With optB88-vdW, we obtain for cubic WCu₁₂ (Im3̄) (remark: doubtful: it includes the strain energy of another functional's geometry) a formation energy of 0.3 eV/atom.
Calculations on γ-MgH₂ (Pbcn) with HSE06 yield a longest distance from H to its first shell of neighbours of 1.990 Å.
With LDA, we obtain for rhombohedral CB₄Cl₆O (R3m) (+4.5% [112̄0]/[0001] shear strain) (remark: doubtful: the result may have an error that comes from the set-up or the analysis) a hole mass (harmonic mean over directions) of 5.018 m_e.
Calculations on hexagonal V₄C₂AsSe (P6̄m2) with MACE-MPA-0 (machine-learned potential) yield an elastic constant C44 of 108.8 GPa, a Poisson's ratio (Hill average) of 0.247, a longitudinal speed of sound in a polycrystal of 6.529 km/s, a transverse speed of sound in a polycrystal of 3.785 km/s and an elastic Debye temperature of 548.8 K.
Calculations on tetragonal YFeCd₅ (P4/mmm) (-1.6% isotropic strain within the (110) plane) with PBEsol (remark: not the ground state) yield a volume of 21 Å³/atom.
With PBEsol, we obtain for Nb4Ga2BC (P312) a density of states within about 0.4 eV of the Fermi level of 0.360 states/eV per atom and an energy relative to the P-31m order of -0.144 meV/atom.
Calculations on trigonal Cu₂ZnO₃ (P3̄m1) with PBEsol+D3 (remark: doubtful: it includes the strain energy of another functional's geometry) yield a formation energy of -0.7 eV/atom.
With r2SCAN, we obtain for orthorhombic TiMn₂B₄ (Immm) a density of 5.593 g/cm³, a mean distance to the nearest neighbour of 1.966 Å, a lattice constant a of 2.981 Å, a lattice constant b of 3.114 Å, a lattice constant c of 12.86 Å and a mean distance from the Mn site to its 7 nearest neighbours of 2.210 Å.
Calculations on tetragonal MgGeBi₂ (P4/mmm) (cell parameters taken from MgSnBi₂) with rSCAN (remark: doubtful) yield a density of states within about 0.2 eV of the Fermi level of 0.500 states/eV per atom and a mean Fermi velocity of 9.236 10⁵ m/s.
Calculations on monoclinic C₆H₈N₈O₈ (C2/m) (pressurized to 3 GPa) with GLLB-SC yield a calculated smallest direct gap of 1.743 eV.
Calculations on Al6TeO12 (R-3) with MS2 yield a hole mass (harmonic mean over directions) of 1.123 m_e.
Calculations on Li4Zn3 (R-3m) (started as R-3m) with rMS-RPBEl yield a density of states within about 0.2 eV of the Fermi level of 0.290 states/eV per atom.
With PBEsol, we obtain for monoclinic Sc₃AlN₄ (P2₁/m) a volume of 11 Å³/atom.
Calculations on CoPt2Cu (P4/mmm) with BEEF-vdW yield a bulk modulus of 185 GPa.
With PET-OMAD-S (machine-learned potential), we obtain for Cd2Be4Se3Te3 (P3m1) (+1.6% biaxial strain in the (0001) plane) a volume of 24 Å³/atom.
Calculations on tetragonal NdOI (P4/nmm) with rev-vdW-DF2 yield a density of 6.454 g/cm³, a mean distance to the nearest neighbour of 2.683 Å, a lattice constant a of 4.046 Å, a lattice constant c of 9.025 Å and a mean distance from the Nd site to its 4 nearest neighbours of 2.323 Å. In the lab, it shows a = 4.051, c = 9.172 Å.
Calculations on hexagonal Ni₂SnSb (P6̄m2) with PET-OMat-S (machine-learned potential) yield a shear modulus (Hill average) of 45.45 GPa, a Young's modulus (Hill average) of 120.2 GPa, an elastic constant C11 of 157.1 GPa, an elastic constant C12 of 98.48 GPa, an elastic constant C13 of 82.57 GPa and an elastic constant C33 of 178.0 GPa.
Calculations on monoclinic Zr₅CrN₆ (C2/m) with optB86b-vdW (remark: not the ground state) yield a magnetic moment of 0.2 μB/atom.
Calculations on B2 CoFe with PET-OMat-S (machine-learned potential) yield a volume of 11 Å³/atom. As measured, CoFe (Pm-3m) has a volume of 11.66 Å³/atom (diffraction).
Calculations on tetragonal FePd₂Au (P4/mmm) (120-degree spiral spin configuration) with LDA yield a density of states within about 0.4 eV of the Fermi level of 0.832 states/eV per atom, a largest spin moment on one atom of 2.888 μB and an energy relative to the parallel start of 89.71 meV per Fe atom.
Calculations on rhombohedral SnGeSe₂ (R3̄m) (+3% strain along [112̄0], no Poisson relaxation) with mBEEF yield an energy relative to the unstrained cell of 5.935 meV/atom and a uniaxial stress, positive in tension of 2.796 GPa.
With PBEsol, we obtain for cubic NbV₄Ir (F4̄3m) a calculated band gap of 0.0 eV.
Calculations on monoclinic Ba₂Zn₂In (C2/c) with r²SCAN+SOC yield a density of states within about 0.2 eV of the Fermi level of 0.675 states/eV per atom.
Calculations on tialite (Al₂TiO₅) (+2% strain along [001], no Poisson relaxation) with PBEsol yield a hole mass (harmonic mean over directions) of 1.067 m_e, an energy relative to the unstrained cell of 3.373 meV/atom and a uniaxial stress, positive in tension of 5.571 GPa.
With r2SCAN, we obtain for tetragonal MgPd₆Ga (P4/mmm) a density of states within about 0.2 eV of the Fermi level of 0.934 states/eV per atom.
Calculations on monoclinic C₈H₂Cl₄O₄ (C2/m) with SevenNet-0+D3(BJ) (machine-learned potential) (remark: without LO-TO splitting) yield a highest zone-center phonon of 2255 cm-1.
Calculations on orthorhombic SrMg₂Zn₆ (Immm) with r²SCAN+SOC (remark: doubtful: it includes the strain energy of another functional's geometry) yield a formation energy of -0.1 eV/atom.
Calculations on trigonal NaLi₂AcP₂ (P3̄m1) (uniaxial strain ε = -0.8% along [0001]) with PET-OMat-S (machine-learned potential) yield an energy relative to the unstrained cell of 0.313 meV/atom and a uniaxial stress, positive in tension of -0.650 GPa.
With r2SCAN, we obtain for tetragonal CoTeO (P4/nmm) a density of states within about 0.4 eV of the Fermi level of 0.471 states/eV per atom.
Calculations on Pb2Cd6Se7S (Cm) with r²SCANh yield a calculated smallest direct gap of 1.510 eV.
With r2SCAN, we obtain for rhombohedral Cd₃MgS₂Te₂ (R3m) a bulk modulus of 47 GPa.
Calculations on triclinic C₄N₅Te₃ (P1̄) with r²SCAN+D3(BJ) yield a volume of 16 Å³/atom.